Calculated properties

HSE06 predicts that CuMg2F6 [Cmce, no. 64] has a computed least direct gap of 5.48 eV. HSE06 gives C13H9ClCu2N4 [P-1] a computed least direct gap of 2.79 eV and a computed band gap with spin-orbit coupling of 2.74 eV. HSE06 gives Ba3Se2Br2 [C2/m, no. 12] a computed least direct gap of 3.69 eV and a computed band gap with spin-orbit coupling of 3.39 eV. HSE06 gives Tl2BaTiF8 [P2/m, no. 10] a computed least direct gap of 4.16 eV, a computed band gap with spin-orbit coupling of 3.99 eV and a computed least direct gap with spin-orbit coupling of 4.10 eV. HSE06 predicts that Na3Ba3As2P [P-62m, no. 189] has a computed least direct gap of 1.42 eV and a computed band gap with spin-orbit coupling of 1.40 eV. HSE06 predicts that Ba2B2O5 [P2_1/c, no. 14] has a computed least direct gap of 5.78 eV and a computed band gap with spin-orbit coupling of 5.74 eV. r2SCAN+U gives CaMnB2O5 [P21/c] a computed least direct gap of 3.96 eV. r2SCAN+U predicts that KMoF4 [P-1, no. 2] has a computed least direct gap of 3.80 eV. HSE06 gives SrHfS3 [R-3, no. 148] a computed least direct gap of 3.50 eV, a computed band gap with spin-orbit coupling of 3.33 eV and a computed least direct gap with spin-orbit coupling of 3.48 eV. HSE06 predicts that CdCl2-type NiI2 has a computed least direct gap of 2.54 eV and a computed band gap with spin-orbit coupling of 2.03 eV. Measurements on it find an optical gap of 1.58 eV (assuming an indirect gap, at 7 K, from a Tauc plot of photocurrent, on a thick exfoliated flake). Measurements on NiI2 (P-3m1) find a band gap of 1.76 eV (film, 2 layers, 2 K, scanning tunnelling spectroscopy). HSE06 gives C9H11AlO2Se [P-1, no. 2] a computed least direct gap of 4.81 eV and a computed band gap with spin-orbit coupling of 4.72 eV. HSE06 predicts that Rb3NaTh3S8 [R-3m, no. 166] has a computed least direct gap of 3.19 eV, a computed band gap with spin-orbit coupling of 3.10 eV and a computed least direct gap with spin-orbit coupling of 3.19 eV. HSE06 gives Cs2ScI5 [I4mm] a computed least direct gap of 3.67 eV, a computed band gap with spin-orbit coupling of 3.39 eV and a computed least direct gap with spin-orbit coupling of 3.39 eV. HSE06 predicts that Sr2PdO3 [Immm, no. 71] has a computed least direct gap of 2.29 eV and a computed band gap with spin-orbit coupling of 2.03 eV. HSE06 predicts that Fr5AmO6 [C2/m, no. 12] has a computed least direct gap of 1.95 eV. HSE06 predicts that C10H8N2S2 [C222_1, no. 20] has a computed least direct gap of 4.57 eV and a computed band gap with spin-orbit coupling of 4.53 eV. GW (G₀W₀@HSE06) gives antiperovskite Ca3SnO a computed least direct gap of 0.71 eV, a quasiparticle weight at valence top of 0.74 and a quasiparticle weight at conduction bottom of 0.74. HSE06 gives TlAl2Br8 [C2/m, no. 12] a computed least direct gap of 1.32 eV. HSE06 gives spodumene (LiAlSi2O6) a computed least direct gap of 7.64 eV and a computed band gap with spin-orbit coupling of 7.54 eV. HSE06 predicts that C10H8CdClN3O2 [P-1] has a computed least direct gap of 3.98 eV and a computed band gap with spin-orbit coupling of 3.80 eV. HSE06 gives C13H11Cl2N3O3 [P2_1, no. 4] a computed least direct gap of 2.99 eV and a computed band gap with spin-orbit coupling of 2.99 eV. HSE06 predicts that TiRuF6 [R-3, no. 148] has a computed least direct gap of 2.07 eV, a computed band gap with spin-orbit coupling of 1.80 eV and a computed least direct gap with spin-orbit coupling of 1.97 eV. r2SCAN gives La2CuRhO6 [R-3, no. 148] a computed least direct gap of 0.33 eV. HSE06 predicts that TlPb2CeBr8 [P2/m, no. 10] has a computed least direct gap of 3.85 eV. HSE06 predicts that NaBaCdAs2 [C2/m, no. 12] has a computed least direct gap of 0.57 eV, a computed band gap with spin-orbit coupling of 0.46 eV and a computed least direct gap with spin-orbit coupling of 0.56 eV. r2SCAN predicts that TlPdRhF6 [P312, no. 149] has a computed least direct gap of 1.58 eV and a computed band gap with spin-orbit coupling of 1.49 eV. HSE06 predicts that C13H8ClNO4 [Cc, no. 9] has a computed least direct gap of 3.30 eV and a computed band gap with spin-orbit coupling of 3.30 eV. HSE06 predicts that BiMnS2Br [C2/m] has a computed least direct gap of 2.61 eV and a computed band gap with spin-orbit coupling of 1.93 eV. HSE06 gives (NH4)2VF5 [Pnma, no. 62] a computed least direct gap of 3.81 eV. HSE06 gives (NH4)2Nd2(CO3)(C2O4)3·2H2O [P-1, no. 2] (remark: 4f levels left out) a computed least direct gap of 4.92 eV. HSE06 gives Li3AgSe2 [Ibam, no. 72] a computed least direct gap of 3.15 eV and a computed band gap with spin-orbit coupling of 3.14 eV. HSE06 gives Rb2PmYSe4 [P2/m, no. 10] (remark: 4f levels left out) a computed least direct gap of 2.69 eV.